Simulation summary

Task: estimate the HSE06 result for Zn₂Ge₃O₈(100) surface (#12) (4.8 Å thick film).
Answer: electron affinity χ 2.69 eV

Task: estimate the PET-OMat-S (machine-learned potential) result for RuLa₆Te₅ (#12).
Answer: formation energy from the elements -1.37 eV per atom

Q: What does r2SCAN give for Al substituting for Zn (site 1 of 3) in MgLa2Pt3Zn4 (C222) (1 in 12)?
A: The cell length a is 5.804 Å, the cell parameter along the b axis is 5.814 Å, the c-axis length is 11.71 Å, the avg. dopant–NN distance (8 neighbors) is 2.734 Å and the change in cell volume per atom is 0.214 %.

Task: estimate the SG4 result for In₄AgRh₅(101) surface (#123) (12.5 Å thick film).
Answer: mean density of states in a window of roughly ±0.2 eV centred on EF 0.574 states/eV per atom

Q: What does PBEsol give for a neutral missing magnesium atom (12-fold site) in In₂ZnMg₆ (#189) (27-atom supercell, referenced to the pure elements)?
A: The energy of formation is 0.95 eV.

Task: estimate the HSEsol result for Ga₄HgAs₄S(112̄0) surface (#160) (6.0 Å thick film).
Answer: theoretical smallest valence-to-conduction band gap at the same k-point 1.398 eV

Task: estimate the PBEsol result for a neutral missing cadmium atom (site 3 of 3) in Zn₃Cd₃SSe₅ (#156) (cell size N_atoms = 36) (remark: doubtful).
Answer: total magnetization of the cell 0.437 μ_B and largest atomic spin magnetic moment 0.085 μ_B

Q: What does MACE-MPA-0 (machine-learned potential) give for Ni₄Pt₃Co₃Fe₂ (#2)?
A: The volume is 12.5 A^3/atom.

Q: What does HSE06 give for a neutral missing selenium atom in a sheet of In₂SeS (32-atom supercell, referenced to the pure elements) (remark: doubtful: it includes the strain energy of another functional's geometry)?
A: The energy of formation is 2.53 eV.

Q: What does PET-OMat-S (machine-learned potential) give for a substitutional ruthenium impurity at the platinum site in Cu3Au-type Cu₃Pt (1/8 substitution)?
A: The substitution energy is 1.79 eV.

Q: What does r2SCAN+SOC give for neutral arsenic on the antimony site (4-fold site) in Cu₄Sr₂AsSb₃ (#115) (30-atom supercell, referenced to the pure elements) (remark: doubtful: it includes the strain energy of another functional's geometry)?
A: The energy of formation is -0.29 eV.

Q: What does PBEsol give for a neutral missing indium atom in InZr₄GeN₂ (#187) (cell size N_atoms = 32)?
A: The mean density of states in a window of roughly ±0.4 eV centred on EF is 0.483 states/eV per atom.

Q: What does HSE06 give for a substitutional lithium impurity at the magnesium site in magnesium sulfate (#31) (1/4 substitution)?
A: The total magnetization of the cell is 1 μ_B and the largest atomic spin magnetic moment is 0.531 μ_B.

When V3B4 (Immm) is measured, a = 2.982, b = 3.06, c = 13.225 Å (295 K, diffraction, on the paper's own axes) and the density is 5.44 g/cm³ (D7b, orthorhombic, calculated from the unit cell).
Q: What does r2SCAN give for V₃B₄ (#71)?
A: The cell length a is 2.968 Å, the cell parameter along the b axis is 3.025 Å, the c-axis length is 13.15 Å, the ρ is 5.513 g/cm^3, the average nearest-neighbor distance is 1.951 Å and the minimum distance between any two atoms is 1.725 Å.

Q: What does GAM give for In₄Au₄Te₃Se₅ (#1)?
A: The average electron effective mass is 0.30 mₑ.

Q: What does PET-OMat-S (machine-learned potential) give for a substitutional indium impurity at the calcium site in tetracalcium trialuminate (#217) (1/8 substitution)?
A: The substitution energy is 4.38 eV.

Task: estimate the PBEsol+DMFT result for L12 PtFe₃.
Answer: largest persistent d-electron local moment in the paramagnet 1.932 μ_B and largest instantaneous d-shell magnetic moment 2.469 μ_B

Q: What does r2SCAN give for Al₇Nb₆ (#166)?
A: The volume is 16.2 A^3/atom.

Task: estimate the r2SCAN result for a substitutional titanium impurity at the zirconium site in Zn₃Zr₃N (#227) (1/12 substitution).
Answer: mean density of states in a window of roughly ±0.4 eV centred on EF 0.619 states/eV per atom

Task: estimate the r2SCAN result for a substitutional silicon impurity at the arsenic site in Al₂PAs (#29) (1/8 substitution).
Answer: cell length a 6.838 Å, cell parameter along the b axis 6.857 Å, c-axis length 6.806 Å, avg. dopant–NN distance (4 neighbors) 2.462 Å and change in cell volume per atom -0.349 %

Task: estimate the LDA (VWN) result for CuNi₂Ru₂ (#139).
Answer: mean density of states in a window of roughly ±0.2 eV centred on EF 0.897 states/eV per atom

Q: What does r2SCAN give for W₂VCN₂(112̄0) surface (#187) (4.3 Å thick film)?
A: The average nearest-neighbor distance is 2.019 Å, the film thickness t from the outermost nuclear positions is 2.689 Å and the minimum distance between any two atoms is 1.928 Å.

Q: What does HSE06 give for a neutral missing oxygen atom (site 2 of 4) in TiHfPb₂O₆ (#8) (30-atom supercell, referenced to the pure elements) (remark: doubtful: it includes the strain energy of another functional's geometry)?
A: The energy of formation is 5.32 eV.

Task: estimate the PET-OMAD-S (machine-learned potential) result for a substitutional arsenic impurity at the selenium site (site 4 of 6) in Al₂GaCu₃Se₆ (#5) (1/12 substitution).
Answer: substitution energy 1.11 eV

Q: What does r2SCAN give for ScAsTe (#62)?
A: The cell length a is 7.246 Å, the cell parameter along the b axis is 3.927 Å, the c-axis length is 9.490 Å, the ρ is 6.088 g/cm^3, the average nearest-neighbor distance is 2.810 Å and the minimum distance between any two atoms is 2.571 Å.

Q: What does HISS give for Hf₄Cu₂YLaN₈ (#38)?
A: The average electron effective mass is 0.61 mₑ.

Task: estimate the HSE06 result for Mn2AuN (R-3m).
Answer: net magnetic moment μ 1.66 μB/atom

Q: What does PET-OMat-S (machine-learned potential) give for Mg2AuGaSe4 (I-42m)?
A: The single-crystal elastic constant C44 is 23.01 GPa, the VRH Poisson's ratio is 0.340, the speed of sound (longitudinal, polycrystalline) is 3.836 km/s, the polycrystalline shear wave velocity is 1.888 km/s and the Debye temperature from elastic wave velocities is 212.7 K.

Q: What does PBEsol0 give for KHI₂ (#140)?
A: The theoretical energy gap is 5.37 eV.

Task: estimate the PET-OMat-S (machine-learned potential) result for a neutral missing hafnium atom (site 1 of 2) in Al₃Ta₂Hf₄C₃ (#15) (24-atom supercell, referenced to the pure elements).
Answer: energy of formation 4.62 eV

Task: estimate the r2SCAN result for NaRb₂As (#194).
Answer: theoretical energy gap 0.50 eV

Task: estimate the PBEsol result for the neutral hydrogen interstitial in Pd₉MnCa₂ (#123) (24-atom supercell, referenced to the pure elements).
Answer: energy of formation -0.72 eV